We ran WC on Sr4S2BrCl3 (Cm) (remark: doubtful: it includes the strain energy of another functional's geometry) and found that its ΔEf is -2.34 eV/atom. We ran r²SCAN+D3(BJ)-ATM on Fr2LaInI6 (Fm-3m) and found that its ΔEf is -1.70 eV/atom. We ran PET-MAD-S 1.6 (machine-learned potential) on ScInAlN3 (P3m1) and found that its ΔEf is -1.12 eV/atom. We ran GGA-PBEsol on Te (Pm-3m) (at 3 GPa) and found that its density of states N(E) averaged over approximately EF ± 0.2 eV is 0.526 states/eV per atom, its mean Fermi velocity ⟨vF⟩ is 16.46 10⁵ m/s, its direction-averaged ωp is 11.27 eV and its ρ0λ averaged over transport directions is 6.398 10⁻¹⁶ Ω m². When Ga5AlP6 (C222) is calculated with r²SCAN, the ΔEf is -0.56 eV/atom. We ran SevenNet-l3i5 (machine-learned potential) on NaAgAlF6 (C2) (remark: doubtful) and found that its minimum optical phonon frequency ω_min at the Γ point (imaginary modes negative) is 72.60 1/cm. We ran GGA-PBEsol on Hf2TaAlC4 (Pmmm) and found that its Debye temperature (elastic) is 579.2 K. We ran GGA-PBEsol on Th3P4-type Hf3N4 (-3% uniaxial strain along [110]) (remark: without LO-TO splitting) and found that its highest optical phonon frequency at Γ is 692 1/cm. We ran GAM on La3SbBiAs (C2/c) (at 1.5 GPa) and found that its density of states N(E) averaged over approximately EF ± 0.4 eV is 0.342 states/eV per atom. We ran GGA-PBEsol on Lu2GaAl2N5 (I-4m2) and found that its minimum optical phonon frequency ω_min at the Γ point (imaginary modes negative) is 60.31 1/cm, its average high-frequency dielectric constant is 6.151, its isotropically averaged refractive index n(λ → ∞) is 2.480 and its double refraction (ne − no) is 0.031. We ran PET-OMat-S (machine-learned potential) on TiZrCrMo3 (R3m) (remark: without LO-TO splitting) and found that its highest optical phonon frequency at Γ is 344 1/cm. We ran r²SCAN on LaCo2BGe (I4mm) and found that its phonon-limited basal-plane resistivity at 300 K is 53.40 μΩ·cm, its phonon contribution to the c-axis resistivity at 300 K is 20.20 μΩ·cm, its electron-phonon coupling constant λ is 0.333 and its mean free path le of conduction electrons at 300 K is 5.051 nm. We ran HSE12 on Cs2Sr2PBi (P4mm) (+3% biaxial strain in the (100) plane, other dimensions held) and found that its calculated minimum direct band gap is 1.482 eV. When RbAgSnCl6 (P312) is calculated with PBEsol+SOC (remark: doubtful), the hole conductivity effective mass (directional harmonic mean) is 4.131 mₑ. When Zn2Hg2Se3Te (P3m1) is calculated with Stillinger-Weber (force field), the elastic constant C44 is 17.83 GPa, the Poisson's ratio (Voigt–Reuss–Hill average) is 0.334, the polycrystalline P-wave velocity is 3.530 km/s, the transverse sound velocity vt of the polycrystalline aggregate is 1.763 km/s and the Debye temperature (elastic) is 197.1 K. When NaHS (I4/m) (-2.4% biaxial strain in the (001) plane) is calculated with SevenNet-0 (machine-learned potential), the V/N is 18.0 Å³ per atom. When Mg3Hf2TiZr3Pd3 (Cmm2) is calculated with WC (remark: doubtful: it includes the strain energy of another functional's geometry), the ΔEf is -0.39 eV/atom. We ran LDA on SrSbO2Cl (Cmcm) and found that its average high-frequency dielectric constant is 4.152 and its isotropically averaged refractive index n(λ → ∞) is 2.038. We ran BEEF-vdW on Cd3Zn3S5Te (P3m1) and found that its ΔEf is -0.66 eV/atom. When Rb2CdZnAs2 (P-6m2) is calculated with BEEF-vdW, the ΔEf is -0.42 eV/atom. When MoW2N3 (R32) is calculated with r²SCAN-L, the V/N is 10.3 Å³ per atom. We ran mBJ on RbLiMg3O4 (Cm) and found that its calculated band-gap energy is 5.62 eV. We ran optB88-vdW on wolframite-type NiMoO4 (P2/c) (remark: not the ground state) and found that its highest spin magnetic moment among all atomic sites is 1.519 Bohr magnetons. In experiments on NiMoO4 (C2/m), the ordered moment is 1.62 μB (for Ni, 1.5 K, neutron powder diffraction). We ran r²SCAN on ScAu4 (I4/m) (+2.4% uniaxial strain along [110], other dimensions held) and found that its minimum optical phonon frequency ω_min at the Γ point (imaginary modes negative) is 65.20 1/cm. We ran SCAN on WV2Si6 (C222) (remark: doubtful: it includes the strain energy of another functional's geometry) and found that its ΔEf is -0.37 eV/atom. We ran GGA-PBEsol on AgAuC2N2S2 (Pmn21) and found that its hole conductivity effective mass (directional harmonic mean) is 0.530 mₑ and its maximum zone-centre vibrational frequency of the computational cell is 2149 1/cm. When GeBi2Se4 (R-3m) (at 0.5 GPa) is calculated with rVV10, the minimum optical phonon frequency ω_min at the Γ point (imaginary modes negative) is 19.36 1/cm. When InAl3P2As2 (R3m) (+1% biaxial strain in the (0001) plane) is calculated with SevenNet-0 (machine-learned potential), the ΔE vs. the undeformed cell is 1.969 meV per atom and the half-trace of the in-plane stress tensor (compression negative) is 1.326 GPa. When zinc-blende BeS (+2% biaxial strain in the (111) plane, other dimensions held) is calculated with DD-r²SCANH, the calculated minimum direct band gap is 7.184 eV. When ordered Hg0.25Zn0.75O (P-4m2) is calculated with MACE-MPA-0 (machine-learned potential), the elastic constant C44 is 40.54 GPa, the Poisson's ratio (Voigt–Reuss–Hill average) is 0.378, the polycrystalline P-wave velocity is 4.724 km/s, the transverse sound velocity vt of the polycrystalline aggregate is 2.092 km/s and the Debye temperature (elastic) is 293.4 K. We ran r²SCAN on CaAu2In (Fm-3m) and found that its ΔEf is -0.64 eV/atom. When ErAuCu4 (F-43m) (-2.4% biaxial strain in the (001) plane) is calculated with GGA-PBEsol, the magnetic moment per atom is 0.42 μ_B/atom.